Computed values

| Crystal | Space group | Case | measured | Functional | Remark | Result |
|---|---|---|---|---|---|---|
| rock salt cesium chloride | - | under 2 GPa | CsCl (CsCl type, Pm-3m) at ambient pressure: band gap = 8.3 eV (mostly low-temperature values) | PBE0@PBE | - | computed smallest valence-to-conduction band gap at the same k-point 7.319 eV |
| CaCeCuO$_4$ | Aem2 | - | - | SCAN | doubtful: it includes the strain energy of another functional's geometry | heat of formation -2.67 eV/atom |
| Mg2CdZnSe4 | Pm | - | - | DFT (PBE) | - | static k value 9.0 |
| NaKMnF$_4$ | I4mm | - | - | PET-OMat-S (machine-learned potential) | - | cell volume per atom 16.2 Å3/atom |
| Ti$_3$Pt$_2$NiGe$_3$ | I-4m2 | +2.4% equibiaxial strain in (001) | - | DFT (PBE) | - | cell volume per atom 17.4 Å3/atom |
| WO3 | P4/nmm | +1.5% uniaxial strain along [001] | unstrained WO3 (P21/c): band gap = 2.7 eV (indirect) | HSE06@PBE | - | computed energy band gap 2.21 eV |
| HgSnBi2 | R3m | - | - | PET-MAD-S 1.6 (machine-learned potential) | - | bulk modulus B$_0$ 37 GPa |
| RbH$_8$InN$_4$ | P4/n | - | - | DFT (PBE) | doubtful | harmonic average of the effective mass of holes over crystal directions 3.140 m_0 |
| baddeleyite (zirconium dioxide) | - | - | a = 5.147, b = 5.204, c = 5.313 Å (X-ray powder diffraction, on the paper's own axes), density = 5850 kg/m³ (monoclinic baddeleyite, 298 K) | r2SCAN meta-GGA | - | unit-cell parameter a 5.156 Å; length of lattice vector b 5.229 Å; unit cell dimension c 5.332 Å; ρ 5.770 g/cm³; mean distance to the closest neighbouring atom 2.089 Å; β (conventional cell) 99.38 ° |
| ordered PbHf$_{0.5}$Ti$_{0.5}$O$_3$ | P4mm | - | - | DFT (PBE) | - | harmonic average of the effective mass of holes over crystal directions 0.564 m_0; polycrystalline shear modulus in the Voigt-Reuss-Hill approximation 40.55 GPa; Young's modulus (Voigt–Reuss–Hill average) 105.8 GPa; elastic stiffness c11 235.6 GPa; elastic stiffness c12 69.38 GPa |
| L12-ordered Au$_3$Ag | - | - | - | EAM (force field) | - | speed of sound (longitudinal, polycrystalline) 3.395 km s⁻¹; polycrystalline transverse sound velocity 1.366 km s⁻¹; Debye characteristic temperature from elastic data 179.8 K |
| HfTaC$_2$ | P4/mmm | - | - | optB88-vdW | - | cell volume per atom 11.8 Å3/atom |
| tin dioxide | - | 2D sheet | - | DFT (PBEsol) | - | mean 2D Young's modulus 125.8 N/m |
| ideal beta-cristobalite germania | - | - | GeO2 (P42/mnm): volume = 9.21 Å³/atom (diffraction) | r2SCAN+D3(BJ) | - | cell volume per atom 21.0 Å3/atom |
| HfNiGe | F-43m | +2% biaxial (001) strain at constant perpendicular cell length | - | DFT (PBEsol) | - | strain-induced change in total energy 14.04 meV per atom; average in-plane stress (tensile positive) 6.757 GPa |
| YOs$_3$AlSi | P6$_3$/mmc | - | - | MACE-MPA-0 (machine-learned potential) | - | heat of formation -0.34 eV/atom |
| CaCuP | P6$_3$/mmc | +1% equibiaxial strain in (0001) | - | SevenNet-0 (machine-learned potential) | - | cell volume per atom 18.8 Å3/atom |
| K2Te | Fm-3m | +1.8% shear strain between [001] and [110] | - | SCAN | - | strain-induced change in total energy 0.339 meV per atom; shear stress component 0.124 GPa |
| matlockite-type SrFBr | - | uniaxial ε_[110] = -3%, ε$_⊥$ = 0 | - | r2SCAN meta-GGA | - | computed smallest valence-to-conduction band gap at the same k-point 5.785 eV |
| ordered Li$_{0.5}$Na$_{0.5}$Cl$_{0.5}$Br$_{0.5}$ | R3m | +3% biaxial (0001) strain at constant perpendicular cell length | - | DFT (PBE) | - | static k value 34.4 |
| VSeTe | - | 2D sheet | - | DFT-LDA | - | magnetization M 0.32 μB/atom |
| ordered Cd$_{0.125}$Mg$_{0.875}$ | P-6m2 | - | - | RPBE | doubtful | electronic DOS in a window of about ±0.2 eV centered on the Fermi energy 0.328 states/eV per atom |
| In$_2$GaPSb$_2$ | Imm2 | - | - | DFT (PBE) | - | heat of formation -0.13 eV/atom |
| silica | I4/mmm | +1% equibiaxial strain in (001) | unstrained SiO2 (P3121): volume = 12.58 Å³/atom (diffraction) | r2SCAN meta-GGA | - | cell volume per atom 17.6 Å3/atom |
| Pb$_2$HfSnO$_6$ | P4mm | ordering with P4mm symmetry, 67% of pairs unlike | - | rev-vdW-DF2 | - | computed energy band gap 2.46 eV |
| scandium niobate | Cmmm | +3% [010] uniaxial strain | - | PET-OMat-S (machine-learned potential) | - | strain-induced change in total energy 7.547 meV per atom; axial stress under uniaxial loading (tensile positive) 6.272 GPa |
| GaIn$_2$BN$_4$ | Cm | - | - | DFT (PBE) | - | cell volume per atom 12.4 Å3/atom |
| W$_3$ZrSe$_4$Te$_4$ | P3m1 | - | - | rSCAN | doubtful: it includes the strain energy of another functional's geometry | heat of formation -0.49 eV/atom |
| SrGa$_2$As$_2$ | P2$_1$/c | - | - | DFT (PBEsol) | - | computed smallest valence-to-conduction band gap at the same k-point 1.186 eV |
| ordered Hf$_{0.75}$Zr$_{0.25}$N | C2/m | -1% equibiaxial strain in (010) | - | MACE-MPA-0 (machine-learned potential) | - | cell volume per atom 11.7 Å3/atom |
| ordered Hf$_{0.5}$Zr$_{0.5}$O$_2$ | P-4m2 | +1% equibiaxial strain in (001) | - | WC | - | strain-induced change in total energy 4.008 meV per atom; average in-plane stress (tensile positive) 5.757 GPa |
| WNbCuAl$_5$ | P4/mmm | - | - | SevenNet-l3i5 (machine-learned potential) | - | heat of formation -0.21 eV/atom |